DFT results

We ran MACE-MPA-0 (machine-learned potential) on Sr<sub>3</sub>Pd<sub>2</sub>Ge<sub>4</sub> (C2/m, #12) and found that its formation energy is -0.7 eV atom⁻¹.
When LaPt<sub>2</sub>Zn<sub>4</sub> (P4<sub>2</sub>/mnm, #136) is calculated with HSE06, the average DOS within approximately ±0.4 eV of the Fermi level is 0.333 states/eV per atom.
When a thin film exposing the (100) face of Li<sub>5</sub>CuO<sub>4</sub> (film thickness ~10 Å, plane indexed on the ordered lattice, Na replacing the outermost Li atoms) is calculated with rev-vdW-DF2, the valence band maximum below the vacuum level is 2.5 eV.
When the (110) facet of ordered AgCl<sub>0.5</sub>Br<sub>0.5</sub> (I-42d, #122) (d<sub>slab</sub> = 10.6 Å) is calculated with PET-MAD-S 1.6 (machine-learned potential), the E<sub>surf</sub> is 0.1 J/m^2.
We ran r2SCAN on the H<sub>O</sub> defect (site 7 of 9) in SrSiO<sub>3</sub> (P-1, #2) (substituted fraction x = 1/18) and found that its lattice parameter a is 6.985 Å, its b lattice parameter is 6.956 Å, its lattice parameter c is 9.817 Å, its mean separation between the doped site and its nearest neighbour (NN) is 1.505 Å and its volume change per atom is 2.094 %.
We ran r2SCAN on the Vac<sub>Si</sub><sup>0</sup> defect (site 1 of 2) in Ba<sub>2</sub>ZnSi<sub>3</sub> (Fmmm, #69) (24-atom cell, μ<sub>i</sub> = μ<sub>i</sub>(pure element)) and found that its ΔE<sub>f</sub> is 2.2 eV.
We ran LDA on Sc<sub>2</sub>PtNiZn<sub>4</sub> (Amm2, #38) (remark: doubtful: it includes the strain energy of another functional's geometry) and found that its formation energy is -0.5 eV atom⁻¹.
When the Pb<sub>i</sub><sup>0</sup> defect in BaPbOsO<sub>6</sub> (P312, #149) (27-atom cell, μ<sub>i</sub> = μ<sub>i</sub>(pure element)) is calculated with r2SCAN, the ΔE<sub>f</sub> is -0.9 eV.
When the Ga<sub>Cd</sub> defect (site 1 of 5) in Cd<sub>5</sub>HgS<sub>3</sub>Se<sub>3</sub> (Cm, #8) (substituted fraction x = 1/15) is calculated with PBEsol, the energy of substitution is 0.4 eV.
When In3Al2Ga2P2As5 (Cm) is calculated with HSE06, the mass per unit volume is 4.734 g/cm³, the average nearest-neighbor distance is 2.455 Å, the lattice parameter a is 17.91 Å, the b lattice parameter is 4.101 Å, the lattice parameter c is 10.04 Å and the cell angle beta (conventional cell) is 112.1 deg.
We ran r2SCAN on the (100) surface of Co3Ni (Pmmn) (7.9 Å film) and found that its magnetization M is 1.5 μB per atom.
When the (110) facet of Pb<sub>4</sub>SnS<sub>5</sub> (I4/m, #87) (d<sub>slab</sub> = 13.1 Å) is calculated with HSE06, the calculated bandgap is 1.7 eV. As measured, bulk Pb0.8Sn0.2S (alloy, Pnma) has a band gap of 1.22 eV (295 K, diffuse reflectance).
We ran r2SCAN on ordered Mn<sub>5</sub>Ge<sub>1.5</sub>Si<sub>1.5</sub> (P-62m, #189) and found that its lattice parameter a is 7.062 Å and its lattice parameter c is 4.911 Å.
We ran LDA on the (100) facet of CaAg<sub>2</sub>Ga (Pnma, #62) (d<sub>slab</sub> = 7.7 Å) and found that its work function φ is 3.1 eV.
When the Vac<sub>Zr</sub><sup>0</sup> defect in Zr<sub>2</sub>Co<sub>2</sub>Al (Immm, #71) (30-atom cell, μ<sub>i</sub> = μ<sub>i</sub>(pure element)) is calculated with r2SCAN+rVV10+SOC (remark: doubtful: it includes the strain energy of another functional's geometry), the ΔE<sub>f</sub> is 3.7 eV.
When cotunnite-type SnCl2 (Pnma) is calculated with HSE06@PBE, the calculated maximum gap around the Fermi energy is 3.872 eV and the calculated gap between the highest occupied and lowest unoccupied levels is 3.872 eV. When it is measured, the band gap is 3.9 eV.
When the La<sub>Mg</sub><sup>0</sup> defect (next to 4 Ca and 4 La) in Ca<sub>3</sub>Mg<sub>4</sub>La (P4/mmm, #123) (periodic cell with 32 atoms) is calculated with PBEsol, the average DOS within approximately ±0.4 eV of the Fermi level is 0.951 states/eV per atom.
We ran r2SCAN+SOC on Ca2Rh3Zn (R-3m) and found that its average DOS within approximately ±0.4 eV of the Fermi level is 0.787 states/eV per atom.
We ran LDA on TaSn<sub>2</sub>S<sub>4</sub>Se<sub>2</sub> (C2/m, #12) and found that its average DOS within approximately ±0.4 eV of the Fermi level is 0.275 states/eV per atom.
We ran optB88-vdW on the I<sub>Te</sub> defect (site 1 of 2) in NbMo<sub>3</sub>Se<sub>6</sub>Te<sub>2</sub> (P3m1, #156) (substituted fraction x = 1/8) and found that its average DOS within approximately ±0.4 eV of the Fermi level is 0.350 states/eV per atom.
We ran HSE06 on the (110) surface of Sc2RuNi (P4/mmm) (13.5 Å film) and found that its average DOS within approximately ±0.2 eV of the Fermi level is 0.453 states/eV per atom.
We ran optB88-vdW on the Vac<sub>Se</sub><sup>0</sup> defect in ordered SnS<sub>0.75</sub>Se<sub>0.25</sub>Te (Cm, #8) (48-atom cell, μ<sub>i</sub> = μ<sub>i</sub>(pure element)) (remark: doubtful: it includes the strain energy of another functional's geometry) and found that its ΔE<sub>f</sub> is 0.7 eV.
We ran PBEsol on the (100) facet of Cr<sub>3</sub>Rh<sub>4</sub> (I4/mmm, #139) (d<sub>slab</sub> = 5.3 Å) (remark: doubtful: the cells may differ in a second way, such as a distortion that only some of them made, so their differences needn't come from the stated change) and found that its work function φ is 4.8 eV.
We ran SevenNet-l3i5+D3(BJ) (machine-learned potential) on ordered In<sub>0.5</sub>Al<sub>0.5</sub>As<sub>0.125</sub>P<sub>0.625</sub>Sb<sub>0.25</sub> (P1, #1) and found that its mean atomic volume is 25 A^3/atom.
We ran r2SCAN on a free-standing 2D crystal of SbSeCl (P3m1, #156) (3L) (remark: doubtful) and found that its valence band maximum below the vacuum level is 4.4 eV.
We ran PBEsol on a (001) film of WNiSi (about 10 Å thick (on the ordered crystal's own axes)) and found that its lattice parameter a is 3.603 Å, its b lattice parameter is 5.991 Å, its average nearest-neighbor distance is 2.346 Å and its vertical distance between the top and bottom atoms is 9.223 Å.
We ran WC on a (001) film of HfGe (about 10 Å thick) and found that its work function φ is 3.7 eV.
When the (110) facet of TaMn<sub>4</sub>Al<sub>3</sub> (P4/mmm, #123) (d<sub>slab</sub> = 6.3 Å) is calculated with r2SCAN+rVV10, the work function φ is 4.6 eV.
We ran LDA on the Vac<sub>Ta</sub><sup>0</sup> defect in TaWCr<sub>2</sub> (Fm-3m, #225) (32-atom cell, μ<sub>i</sub> = μ<sub>i</sub>(pure element)) (remark: doubtful: it includes the strain energy of another functional's geometry) and found that its ΔE<sub>f</sub> is 5.2 eV.
When the Ir<sub>Sn</sub> defect in rutile SnO<sub>2</sub> (substituted fraction x = 1/8) is calculated with r2SCAN+D3(BJ)-ATM, the total spin magnetic moment of the cell is 1 μ_B and the largest local spin magnetic moment μ<sub>spin</sub> is 0.561 μ_B.
When the Ta<sub>Ti</sub><sup>0</sup> defect in TiTa<sub>5</sub>Pt<sub>2</sub> (P-4m2, #115) (32-atom cell, μ<sub>i</sub> = μ<sub>i</sub>(pure element)) is calculated with HSE06 (remark: doubtful: it includes the strain energy of another functional's geometry), the ΔE<sub>f</sub> is 0.6 eV.
We ran PET-OMat-S (machine-learned potential) on Lu2Cu2SrPbSe6 (Amm2) and found that its highest Gamma-point phonon wavenumber of the calculated cell is 181.9 cm-1 and its formation energy referenced to the Cmcm phases of LuCuPbSe<sub>3</sub> and LuCuSrSe<sub>3</sub> is 0.578 meV atom⁻¹.